Calculations on a (110) slab of orthorhombic BaFe$_2$S$_3$ (No. 63) (slab thickness = 6.8 Å) with PBE (remark: doubtful) yield an average distance from each atom to its closest neighbor of 2.319 Å, a height difference between the highest and lowest nuclei in the film of 5.441 Å and a separation of the closest pair of atoms of 2.148 Å.

With SevenNet-0 (machine-learned potential), we obtain for monoclinic CdHgZn$_6$Se$_8$ (No. 8) a formation energy of -0.63 eV/atom.

With PBEsol, we obtain for hexagonal La$_2$TiMoN$_4$ (No. 187) a density of states within about 0.4 eV of the Fermi energy of 0.254 states/eV per atom.

Calculations on a (11-20) slab of rhombohedral MgZnO$_2$ (No. 166) (slab thickness = 7.5 Å) with PW91 yield a CBM depth below vacuum of 3.50 eV.

Calculations on rhombohedral PdZnAl$_4$ (No. 166) with PBEsol yield a mean atomic volume of 17.1 Å^3/atom.

Calculations on orthorhombic Ga$_4$AlPAs$_4$ (No. 44) with r2SCANh yield a computed bandgap energy of 1.96 eV.

Calculations on orthorhombic SnGeO$_4$ (No. 65) with PBEsol yield a cell parameter a of 6.456 Å, a unit-cell parameter b of 6.560 Å, a lattice parameter c of 3.054 Å, a density of 6.557 g/cc, an average distance from each atom to its closest neighbor of 1.932 Å and a mean bond length at the Ge site for 6-fold coordination of 1.927 Å.

Calculations on a two-dimensional crystal of α-GeSe (2 ML) with GLLB-SC yield a computed bandgap energy of 1.70 eV. In the lab, GeSe (Pnma) shows a band gap of 1.26 eV (nanostructure, 4 layers, diffuse reflectance).

Calculations on a (110) slab of diamond-cubic Ge (H-capped slab of thickness 14.3 Å) with PBE yield an E$_{vac}$ − E$_{VBM}$ of 4.35 eV.

Calculations on orthorhombic ZrTi$_4$N$_5$ (No. 71) with MACE-MPA-0 (machine-learned potential) yield a mean atomic volume of 10.2 Å^3/atom.

Calculations on a thin (010)-oriented layer of HfSnO$_4$ (film thickness ca. 10 Å, Miller indices {110} referred to the underlying tetragonal lattice) with PBE yield an E$_{vac}$ − E$_{VBM}$ of 6.95 eV.

Calculations on cubic KRbCrF$_6$ (No. 216) with MACE-MPA-0 (machine-learned potential) yield a mean atomic volume of 18.8 Å^3/atom.

Calculations on a (110) slab of cubic RuGe (No. 221) (slab thickness = 4.2 Å) with HSE06 yield a computed bandgap energy of 0.00 eV. As measured, bulk RuGe (B20 cubic, P213) has a band gap of 0.15 eV (ceramic, electrical resistivity).

With SevenNet-0 (machine-learned potential), we obtain for InSc2AlO6 (R3) a Hill-averaged shear modulus G$_H$ of 73.03 GPa, an isotropic Young's modulus in the Voigt–Reuss–Hill (VRH) scheme of 192.1 GPa, an elastic tensor component C$_{11}$ of 295.8 GPa, an elastic tensor component C$_{12}$ of 148.5 GPa, an elastic tensor component C$_{13}$ of 111.0 GPa and an elastic tensor component C$_{33}$ of 240.9 GPa.

With PBE, we obtain for the (010) surface of Au2O3 (Fdd2) (9.6 Å film) an E$_{vac}$ − E$_{VBM}$ of 6.49 eV.

Calculations on monoclinic Sn$_2$S$_3$Se (No. 12) with PBE+D3(BJ) yield a computed widest DOS gap near the Fermi level E$_F$ of 0.801 eV and a computed gap between the highest occupied and lowest unoccupied levels of 0.801 eV.

Calculations on a (110) slab of tetragonal Pb$_4$SSe$_3$ (No. 123) (slab thickness = 9.1 Å) with PBEsol yield a CBM depth below vacuum of 3.75 eV.

With MACE-MPA-0 (machine-learned potential), we obtain for a neutral O interstitial in wurtzite MgO (P63mc) (48-atom cell, O-rich) a formation enthalpy of 1.04 eV.

Calculations on trigonal MgHg$_2$S$_3$ (No. 156) with PBEsol yield a formation energy of -0.58 eV/atom.

Calculations on cubic Fe$_9$Co$_7$ (No. 221) with r2SCAN yield a density of states within about 0.4 eV of the Fermi energy of 0.307 states/eV per atom, a spin polarization near the Fermi level of -17.07 % and a maximum local spin moment of 2.979 μ_B.

With PBEsol, we obtain for orthorhombic CrSb$_2$ (No. 58) (remark: not the ground state; doubtful: it relaxed to a cell whose proportions differ from the given one's by over 8%) a mean atomic volume of 21.3 Å^3/atom. Experimentally, it has a volume of 22.59 Å³/atom (diffraction).

With revPBE, we obtain for tetragonal SnSi$_4$Ge$_5$ (No. 82) a computed widest DOS gap near the Fermi level E$_F$ of 0.683 eV and a computed gap between the highest occupied and lowest unoccupied levels of 0.683 eV.

Calculations on a (11-20) slab of rhombohedral BP (No. 166) (slab thickness = 8.1 Å) with PBE yield an E$_{vac}$ − E$_{VBM}$ of 5.38 eV.

Calculations on triclinic SnGeTeSe (No. 1) with PET-OMat-S (machine-learned potential) yield a formation energy of -0.25 eV/atom.

Calculations on the (100) surface of HfZrO4 (I-4m2) (8.0 Å film) with PBEsol yield an E$_{vac}$ − E$_{VBM}$ of 6.76 eV.

Calculations on a (010) slab of monoclinic Pb$_6$SeS$_5$ (No. 12) (slab thickness = 19.2 Å) with r2SCAN (remark: doubtful: it includes the strain energy of another functional's geometry) yield a γ$_{surf}$ of 0.47 J/m^2.

With HSE06@PBE, we obtain for a (100) slab of tetragonal Ga$_2$AlP$_3$ (No. 119) (slab thickness = 3.9 Å) an E$_{vac}$ − E$_{VBM}$ of 6.22 eV.

With SevenNet-l3i5 (machine-learned potential), we obtain for M'-YTaO$_4$ a mean atomic volume of 12.7 Å^3/atom. In the lab, it shows a volume of 12.21 Å³/atom (diffraction).

Calculations on a neutral Al-on-As antisite in zinc-blende AlAs (F-43m) (32-atom cell) with r2SCAN yield a maximum local spin moment of 0.168 μ_B.

With PBEsol, we obtain for a (100) slab of orthorhombic In$_5$P$_3$Sb$_2$ (No. 44) (slab thickness = 6.5 Å) an E$_{vac}$ − E$_{VBM}$ of 4.99 eV.

With PBEsol, we obtain for rhombohedral InAlO$_3$ (No. 161) a mean atomic volume of 10.2 Å^3/atom.

Calculations on a neutral niobium monovacancy ($\mathrm{V_{Nb}}$) (next to 6 Br) in hexagonal NbPBr (No. 187) (biaxially strained by -0.75% in the (0001) plane, cell of 24 atoms) with PBE+D3(BJ) yield an average outward relaxation of the first-neighbor shell around the defect of -0.127 Å and a maximum host-atom displacement Δr$_{max}$ of 0.145 Å.